When PtRhB2 (F222) is calculated with r2SCAN+SOC (remark: doubtful: it includes the strain energy of another functional's geometry), the formation energy referenced to the I4/mmm phases of PtB and RhB is -10.15 meV/atom.
When Pb3CdTe4 (Cmmm) is calculated with PBEsol, the K0 is 47 GPa.
When LiICl2 (P63/mmc) is calculated with r²SCAN (remark: without LO-TO splitting), the highest optical phonon frequency at Γ is 298 cm⁻¹.
When CaPtH4 (Immm) is calculated with HSE06, the calculated band gap Eg is 1.86 eV.
We ran r²SCAN on TaTi3C2N2 (P4/mmm) and found that its D(E) averaged from about 0.2 eV below to about 0.2 eV above EF is 0.347 states/eV per atom.
When V3Mo2Ru (P4/mmm) is calculated with PBEsol, the volume is 13.7 A^3/atom.
When HfTa3Si2 (Fmm2) is calculated with HSE06, the volume is 16.5 A^3/atom.
When Rh2AlSi2 (P-3m1) is calculated with PBEsol, the ΔHf is -0.75 eV/atom.
We ran GW (G0W0 from HSE06) on potassium hexafluorotantalate (KTaF6) (R-3m) and found that its calculated band gap Eg is 11.24 eV.
When Ba3CaO4 (Cmmm) is calculated with HSE06+BSE, the n_BSE(589 nm) is 2.094.
We ran PBEsol on MgScRhSn (F-43m) and found that its volume is 18.1 A^3/atom.
When Mn2CoIn (F-43m) is calculated with HSE06 (remark: not the ground state; without LO-TO splitting), the highest optical phonon frequency at Γ is 214 cm⁻¹.
We ran PBEsol on B3AlP3Sb (Cm) and found that its lowest zone-centre optic mode frequency (negative when imaginary) is 97.19 cm⁻¹.
We ran PBEsol on Ta2AlB (P63/mmc) and found that its lowest zone-centre optic mode frequency (negative when imaginary) is 64.64 cm⁻¹, its ρph(300 K) in the ab plane is 11.72 μΩ cm, its c-axis resistivity due to electron-phonon scattering at 300 K is 12.55 μΩ cm, its electron-phonon coupling strength λ is 0.177 and its mean free path of electrons at 300 K is 17.56 nm.
When Sc2Zr2FeRuCo2 (I4mm) is calculated with r²SCAN, the calculated band gap Eg is 0.00 eV.
When Nb6W (C2/m) is calculated with N12, the volume is 17.4 A^3/atom.
We ran Stillinger-Weber (force field) on zinc-blende ZnSe (F-43m) (at 2 GPa) and found that its volume is 22.1 A^3/atom. Experiment gives ZnSe (F-43m) at ambient pressure a volume of 22.76 Å³/atom (diffraction).
When Ni3Ag2Bi (P-6m2) (cell parameters taken from Ni3In2Bi) is calculated with LDA, the calculated band gap Eg is 0.00 eV.
When AlB2P3 (P3m1) (pressurized to 10 GPa) is calculated with PBEsol, the ρph(300 K) in the ab plane is 71.19 μΩ cm, the c-axis resistivity due to electron-phonon scattering at 300 K is 147.9 μΩ cm, the electron-phonon coupling strength λ is 0.486 and the mean free path of electrons at 300 K is 4.403 nm.
We ran PET-OMat-S (machine-learned potential) on NbCu3 (I4/mmm) and found that its ΔHf is 0.10 eV/atom.
When TaCu2 (P6/mmm) is calculated with HSE06, the ΔHf is 0.08 eV/atom.
When CaAuInGa (C2/m) (pressurized to 3 GPa) is calculated with WC, the D(E) averaged from about 0.2 eV below to about 0.2 eV above EF is 0.306 states/eV per atom.
When InGaAl2P4 (Amm2) is calculated with GLLB-SC, the calculated band gap Eg is 2.32 eV.
We ran MEAM (force field) on V (Pm-3n) and found that its E − E_bcc is -9.44 meV/atom.